{"formula": "Sr4 Zn1", "sg": "I4/mmm, no. 139", "xc": "r2SCAN meta-GGA", "formation energy [eV per atom]": -0.1}
{"formula": "Ge1 Mg2 O6 Ti1", "sg": "R3, no. 146", "xc": "r2SCAN meta-GGA", "longitudinal speed of sound in a polycrystal [km/s]": 8.469, "transverse speed of sound in a polycrystal [km/s]": 4.726, "elastic Debye temperature [K]": 728.0}
{"formula": "CaZn2S2Te", "sg": "P3m1", "xc": "mBEEF", "theoretical band gap [eV]": 1.2}
{"formula": "Ag3VS2Te2", "sg": "Cmm2", "xc": "r2SCAN meta-GGA", "formation energy [eV per atom]": -0.4}
{"formula": "Cu2 In1 Pt2 Sn1", "sg": "I4mm, no. 107", "xc": "vdW-DF2", "volume [Å³ per atom]": 19}
{"formula": "Os2 Sn1 Ti1", "sg": "Fm-3m, no. 225", "xc": "SevenNet-l3i5 (machine-learned potential)", "longitudinal speed of sound in a polycrystal [km/s]": 4.536, "transverse speed of sound in a polycrystal [km/s]": 1.460, "elastic Debye temperature [K]": 196.2}
{"formula": "Ca3 O5 Si1", "sg": "P-43m, no. 215", "xc": "GGA-PBEsol", "bulk modulus [GPa]": 109}
{"formula": "Sc3AsS2", "sg": "P-3m1", "xc": "GGA-PBEsol", "lowest optical phonon at the zone centre (negative if imaginary) [cm⁻¹]": 137.7, "resistivity from phonons at 300 K (in the basal plane) [μΩ cm]": 25.22, "resistivity from phonons at 300 K (along c) [μΩ cm]": 29.08, "electron-phonon coupling constant λ": 0.462, "electrons' mean free path at 300 K [nm]": 5.203}
{"formula": "Al2 As2 Ga1 P1", "sg": "I-4m2, no. 119", "case": "-2% uniaxial strain along [001]", "xc": "r2SCAN meta-GGA", "lowest optical phonon at the zone centre (negative if imaginary) [cm⁻¹]": 96.50, "mean lattice thermal conductivity at 300 K [W/(m K)]": 36.65, "lattice thermal conductivity across the c axis at 300 K [W/(m K)]": 41.47, "mean lattice thermal conductivity at 300 K with a single isotope of each element [W/(m K)]": 37.24}
{"formula": "Be4S3O", "sg": "Amm2", "xc": "GGA-PBEsol", "remark": "doubtful: the cell and its end members may not have kept one structure", "energy of mixing from BeO and BeS in the P42/mnm structure [meV/atom]": 178.9}
{"formula": "Al1 Mo1 Nb4", "sg": "P4/mmm, no. 123", "xc": "HISS", "remark": "without LO-TO splitting", "highest zone-center phonon frequency [cm⁻¹]": 332}
{"formula": "Ag1 C2 Rb1", "sg": "P4/mmm, no. 123", "xc": "r2SCAN meta-GGA", "formation energy [eV per atom]": 0.3}
{"formula": "Ag1 Ni4 Sc1", "sg": "F-43m, no. 216", "case": "on the lattice of NdNi4Ag", "xc": "GGA-PBEsol", "mean distance to the nearest neighbour [Å]": 2.583, "mean distance from the Sc site to its 16 nearest neighbours [Å]": 2.899}
{"formula": "Ca1 N1 Sb1", "sg": "P21/m, no. 11", "xc": "HSE06 hybrid DFT", "shear modulus (Hill average) [GPa]": 31.65, "Young's modulus (Hill average) [GPa]": 80.42, "Poisson's ratio (Hill average)": 0.271, "longitudinal speed of sound in a polycrystal [km/s]": 4.627, "transverse speed of sound in a polycrystal [km/s]": 2.595, "elastic Debye temperature [K]": 313.1}
{"formula": "Mg2Zr3O8", "sg": "C2/m", "xc": "HSE06 hybrid DFT", "remark": "without LO-TO splitting", "highest zone-center phonon frequency [cm⁻¹]": 675}
{"formula": "MgInZn2", "sg": "Cmmm", "xc": "HSE06 hybrid DFT", "remark": "doubtful: it includes the strain energy of another functional's geometry", "formation energy [eV per atom]": 0.0}
{"formula": "NiCu2Al", "sg": "P4/mmm", "xc": "HSE06 hybrid DFT", "theoretical band gap [eV]": 0.0}
{"formula": "Au3 Bi2 Cs1 K2", "sg": "R-3m, no. 166", "xc": "GGA-PBEsol", "mean electron effective mass [electron masses]": 0.15}
{"formula": "Ag1 F1", "sg": "P63/mmc, no. 194", "case": "+2.4% biaxial strain in the (0001) plane, other dimensions held", "xc": "GGA-PBEsol", "theoretical band gap [eV]": 0.0, "expt.": "unstrained Ag1 F1 (Fm-3m): band gap = 2.8 eV (4.8 K)"}
{"formula": "Al6 B1 P7", "sg": "R3m, no. 160", "xc": "TPSS", "remark": "doubtful: it includes the strain energy of another functional's geometry", "formation energy [eV per atom]": -0.5}
{"formula": "HfZr3Pd2", "sg": "P4mm", "xc": "PET-OMAD-S (machine-learned potential)", "shear modulus (Hill average) [GPa]": 37.51, "Young's modulus (Hill average) [GPa]": 102.2, "elastic constant C11 [GPa]": 179.8, "elastic constant C12 [GPa]": 91.85, "elastic constant C13 [GPa]": 116.7, "elastic constant C33 [GPa]": 124.3}
{"formula": "ordered Mg0.2Zn0.8Te0.6Se0.4", "sg": "P1, no. 1", "xc": "r2SCAN meta-GGA", "mean electronic relative permittivity": 6.737, "long-wavelength refractive index (mean over directions)": 2.596}
{"formula": "Rb2PdTeSe", "sg": "Imm2", "xc": "PET-OMat-S (machine-learned potential)", "volume [Å³ per atom]": 34}
{"formula": "half-Heusler MnCoTe", "xc": "HSE06 hybrid DFT", "remark": "doubtful: the run may have ended in a false, metastable or unconverged electronic or spin state; without LO-TO splitting", "highest zone-center phonon frequency [cm⁻¹]": 239}